According to r2SCAN meta-GGA, CaMnGa₂Ge [P4/nmm, no. 129] has a volume of 19 Å3/atom.

According to r2SCAN+rVV10, Li₃NdSb₂ [P3̄m1, no. 164] has a volume of 22 Å3/atom.

According to r2SCAN meta-GGA, La₂Fe₁₇ [R3̄m, no. 166] has a volume of 14 Å3/atom.

At the HSEsol level, cesium silver bismuth bromide [C2, no. 5] shows a volume of 36 Å3/atom.

At the r2SCAN meta-GGA level, VCoNi₂ [Cmcm, no. 63] shows a volume of 11 Å3/atom.

In the lab, ZnF2 (P42/mnm) shows a volume of 11.55 Å³/atom (diffraction). At the PBE0 level, zinc fluoride [P3₂21, no. 154] shows a volume of 20 Å3/atom.

At the r2SCAN meta-GGA level, NaTaS3 [Cmcm] shows a volume of 19 Å3/atom.

According to r2SCAN+rVV10, K₃As₂F₉ [R32, no. 155] has a volume of 19 Å3/atom.

Measurements on RbBiF6 (R-3) find a volume of 16.93 Å³/atom (diffraction). According to r2SCAN meta-GGA, RbBiF6 [R-3] has a volume of 17 Å3/atom.

At the r2SCAN+rVV10 level, Rb₂HgSe [Fm3̄m, no. 225] shows a volume of 34 Å3/atom.

At the r2SCAN meta-GGA level, BaCu₂O₃ [Cmmm, no. 65] shows a volume of 15 Å3/atom.

According to DFT (PBE), CeZr₂Si₂C [P4/mmm, no. 123] has a volume of 19 Å3/atom.

In experiments on InGaO3 (P63/mmc), the volume is 11.42 Å³/atom (diffraction). According to r2SCAN+U, InGaO₃ [R3c, no. 161] (nonmagnetic calculation) has a volume of 11 Å3/atom.

At the r2SCAN+rVV10 level, KCu₃S₃ [C2/m, no. 12] shows a volume of 20 Å3/atom.

According to r2SCAN meta-GGA, CsNiH₂ [Cmcm, no. 63] has a volume of 19 Å3/atom.

At the r2SCANh level, KTaTeO₆ [P4̄m2, no. 115] (nonmagnetic calculation) shows a volume of 15 Å3/atom.